We ran r2SCAN on Ti2Ni in No. 139 (+2.4% biaxial strain in the (001) plane) and found that its density of electronic states g(E) within roughly 0.2 eV on either side of the Fermi level is 0.692 states/eV per atom, its average vF is 3.765 10⁵ m/s, its strain energy per atom is 10.50 meV/atom and its mean in-plane normal stress in the tension-positive convention is 4.957 GPa.

When Ca2MgAsSb in No. 36 (at 4 GPa) is calculated with PBEsol, the average volume per atom is 24.9 Å³/atom.

We ran r2SCAN on ordered TiTaSi0.25Ge0.75 in No. 38 and found that its density of electronic states g(E) within roughly 0.4 eV on either side of the Fermi level is 0.567 states/eV per atom.

We ran r2SCAN+D3(BJ)-ATM on CN6O in No. 62 and found that its average volume per atom is 13.3 Å³/atom. Experiment gives CN6O (Pnma) a volume of 13.58 Å³/atom (150 K, diffraction).